Cd<sub>4</sub>Zn<sub>2</sub>S<sub>3</sub>Se<sub>3</sub> (space group P3m1), neutral Vac<sub>Cd</sub> (site 3 of 4), 36-atom cell, from the pure elements by PET-OMat-S (machine-learned potential) => E<sub>form</sub> 2.8 eV
Zr2SnGeO8 (space group I-42m) by MACE-MPA-0+D3(BJ) (machine-learned potential) => formation enthalpy -2.7 eV per atom
TaWS4 (space group Pmma), sheet, 1 layer by r2SCAN+SOC => E<sub>vac</sub> − E<sub>F</sub> 6.0 eV
Sn2PbS3 (space group P-3m1), (10-10) surface, 10.8 Å film by PBEsol => VBM depth below vacuum 4.6 eV
ZrSiN2O (space group Cc), (010) surface, 5.7 Å film by PBE => VBM depth below vacuum 6.2 eV
SnPtS4 (space group C2/m), sheet, 2 layers by LDA => theoretical smallest valence-to-conduction band gap at the same k-point 0.982 eV
Ta2W3Mo2 (space group Fmm2), Nb substituting for W (next to 4 Mo and 4 W), 16.7% Nb by WC => density of electronic states g(E) within roughly 0.4 eV on either side of the Fermi level 0.554 states/eV per atom
cobalt diphosphide (space group P2<sub>1</sub>/c), (100) facet, 10.1 Å film by PBE (remark: doubtful: the gap is so narrow that the bands may be crossed or inverted) => theoretical smallest valence-to-conduction band gap at the same k-point 0.085 eV [expt.: bulk CoP2 (P21/c): band gap = 0.34 eV (powder, temperature dependence of resistivity)]
fluorite-type cobalt disilicide (space group Fm-3m), (110) facet, 15.0 Å film by PW91 => density of electronic states g(E) within roughly 0.2 eV on either side of the Fermi level 0.453 states/eV per atom
ordered Ga<sub>0.5</sub>Al<sub>1.5</sub>O<sub>3</sub> (space group Cm), neutral Vac<sub>O</sub> (site 1 of 6), 30-atom cell, from the pure elements by PBE+D3(BJ) (remark: doubtful: it includes the strain energy of another functional's geometry) => E<sub>form</sub> 6.6 eV
TaNO (space group C2/m), (100) facet, 18.6 Å film by PBEsol => theoretical bandgap 2.1 eV [expt.: bulk TaNO (C2/m): optical gap = 2.15 eV (roughly, at an unstated temperature)]
Ag2SnTe3 (space group Imm2) by PBEsol => lattice constant a 4.556 Å, cell parameter along the b axis 13.42 Å, unit-cell edge length c 6.317 Å, density 6.166 g/cm³, nearest-neighbor distance averaged over all atoms 2.728 Å, shortest interatomic distance 2.714 Å